Calculated properties

With WC, we obtain for PbSi2N4 (Pm) (remark: doubtful: it includes the strain energy of another functional's geometry) a ΔHf of -0.35 eV/atom. Calculations on roquesite (copper indium sulfide) with PBE+D3 yield a ΔHf of -0.60 eV/atom. Measurements on it find a formation enthalpy of -221.7 kJ/mol. With PBEsol, we obtain for Co3GeSnS2 (R-3m) (ferromagnetic) a ΔHf of -0.41 eV/atom. Calculations on Hf2NbMoN4 (P-6m2) with PBEsol yield a ΔHf of -1.34 eV/atom. Calculations on PbBi2ZrO6 (I-42m) with PBE (remark: doubtful: it includes the strain energy of another functional's geometry) yield a ΔHf of -1.25 eV/atom. Calculations on Sn2Ge3S5 (C2/m) with rSCAN (remark: doubtful: it includes the strain energy of another functional's geometry) yield a ΔHf of -0.25 eV/atom. Calculations on GeSi7 (Cm) (P1 starting geometry) with SevenNet-0 (machine-learned potential) yield a ΔHf of 0.00 eV/atom. With PBE, we obtain for KRbMn2F6 (Fm-3m) a ΔHf of -2.59 eV/atom. With r2SCAN, we obtain for TaO2Br (P4/mmm) (remark: doubtful: it includes the strain energy of another functional's geometry) a ΔHf of -2.34 eV/atom. Calculations on TaNbO5 (P2/m) with PBEsol yield a ΔHf of -2.78 eV/atom. Calculations on Sc4In3N7 (R-3m) (R-3m configuration, 43% heteroatomic pairs) with vdW-DF yield a ΔHf of -1.15 eV/atom. Calculations on Li3RuC4 (Immm) with vdW-DF (remark: doubtful: it includes the strain energy of another functional's geometry) yield a ΔHf of 0.06 eV/atom.